First-principles data

Crystal & Symmetry & Case & experimental value & Method & Remark & Result \\
\hline
InGaBiAs & Pmm2, No. 25 & m/n superlattice, m = 1, n = 1 & - & DFT-r2SCAN & - & density of states within about 0.4 eV of the Fermi level 0.082 states/eV per atom \\
Ti$_{6}$SnGeN$_{2}$ & Amm2, No. 38 & m/n superlattice, m = 1, n = 1 & - & DFT-r2SCAN & - & density of states within about 0.4 eV of the Fermi level 0.588 states/eV per atom \\
La$_{2}$FeIrPd$_{2}$Sb$_{4}$ & P2$_{1}$/m, No. 11 & m/n superlattice, m = 2, n = 2 & - & optB88-vdW & doubtful: the k-mesh, or the interpolation on it, may be too coarse & density of states within about 0.4 eV of the Fermi level 0.610 states/eV per atom \\
TiSe (titanium monoselenide) & P-6m2, No. 187 & - & - & WC & - & density of states within about 0.4 eV of the Fermi level 0.415 states/eV per atom \\
ZrIr2Si & Cmcm & - & - & DFT-PBEsol & - & density of states within about 0.4 eV of the Fermi level 0.564 states/eV per atom \\
bcc gold & - & - & - & DFT-HSE06 & - & density of states within about 0.4 eV of the Fermi level 0.230 states/eV per atom \\
HgCu2SbS4 & I-42m & - & - & WC & doubtful: the average over energy may be far from the value at the Fermi level itself, and can even change the other way & density of states within about 0.4 eV of the Fermi level 0.322 states/eV per atom \\
VMoC$_{2}$ & P3m1, No. 156 & m/n superlattice, m = 4, n = 4 & - & DFT-PBEsol & - & density of states within about 0.4 eV of the Fermi level 0.604 states/eV per atom \\
SrCaPt$_{4}$Sb$_{4}$ & P4/nmm, No. 129 & m/n superlattice, m = 2, n = 2 & - & DFT-PBEsol & - & density of states within about 0.4 eV of the Fermi level 0.462 states/eV per atom \\
Co$_{2}$Cu$_{3}$Pd$_{3}$ & Pmmn, No. 59 & m/n superlattice, m = 2, n = 2 & - & DFT-PBEsol & - & density of states within about 0.4 eV of the Fermi level 1.096 states/eV per atom; spin polarisation near the Fermi level -67.59 %; largest spin moment on one atom 1.921 μB \\
La4MgAgPb2 & P4/mmm & 3 + 3 superlattice & - & OFR2 & - & density of states within about 0.4 eV of the Fermi level 0.885 states/eV per atom \\
Cr$_{4}$CoNiB$_{4}$ & Pmmm, No. 47 & m/n superlattice, m = 1, n = 1 & - & r2SCAN-L & - & density of states within about 0.4 eV of the Fermi level 0.715 states/eV per atom \\
Ca2Al2Ga2SnGe & Cmmm & 1 + 1 superlattice & - & DFT-r2SCAN & - & density of states within about 0.4 eV of the Fermi level 0.401 states/eV per atom \\
Sr$_{4}$NiCo$_{3}$ & Pmm2, No. 25 & - & - & BEEF-vdW & - & density of states within about 0.4 eV of the Fermi level 1.014 states/eV per atom; spin polarisation near the Fermi level -48.14 %; largest spin moment on one atom 1.046 μB \\
IrPtAl$_{2}$ & P-3m1, No. 164 & m/n superlattice, m = 3, n = 3 & - & DFT-r2SCAN & - & density of states within about 0.4 eV of the Fermi level 0.288 states/eV per atom \\
RuB2 & Pmmn & - & - & DFT-r2SCAN & - & density of states within about 0.4 eV of the Fermi level 0.228 states/eV per atom \\
MnRuAs$_{2}$P$_{2}$ & P2/m, No. 10 & m/n superlattice, m = 1, n = 1 & - & DFT (LDA) & - & density of states within about 0.4 eV of the Fermi level 0.395 states/eV per atom; spin polarisation near the Fermi level -54.02 %; largest spin moment on one atom 1.038 μB \\
Pt$_{2}$Rh$_{2}$CuAl$_{3}$ & Pmmm, No. 47 & m/n superlattice, m = 1, n = 1 & - & DFT (LDA) & - & density of states within about 0.4 eV of the Fermi level 0.282 states/eV per atom \\
Zr$_{6}$Ga$_{2}$CN & C2/m, No. 12 & m/n superlattice, m = 1, n = 1 & - & DFT-HSE06 & - & density of states within about 0.4 eV of the Fermi level 0.446 states/eV per atom \\
PdTeSe & P3m1, No. 156 & m/n superlattice, m = 1, n = 1 & - & HSEsol & - & density of states within about 0.4 eV of the Fermi level 0.344 states/eV per atom \\
Hf2CrZn & P4/mmm & - & - & DFT-HSE06 & - & density of states within about 0.4 eV of the Fermi level 0.701 states/eV per atom \\
Ba$_{2}$Ag$_{4}$Zn$_{2}$SiGe & Pmm2, No. 25 & m/n superlattice, m = 1, n = 1 & - & optB86b-vdW & - & density of states within about 0.4 eV of the Fermi level 0.363 states/eV per atom \\
B2 NdCd & - & - & - & r2SCAN+SOC & doubtful: differences from other cells or methods may come from unequal k-meshes, smearings or other settings & density of states within about 0.4 eV of the Fermi level 1.969 states/eV per atom; largest spin moment on one atom 3.115 μB; largest orbital moment on one atom, in size 1.215 μB \\
CoPd$_{3}$ & I4/mmm, No. 139 & - & CoPd3 (alloy, Fm-3m): ordered moment 2 μB (for Co, neutron diffuse scattering) & DFT-HSE06 & - & density of states within about 0.4 eV of the Fermi level 0.439 states/eV per atom; spin polarisation near the Fermi level -38.03 %; largest spin moment on one atom 2.690 μB \\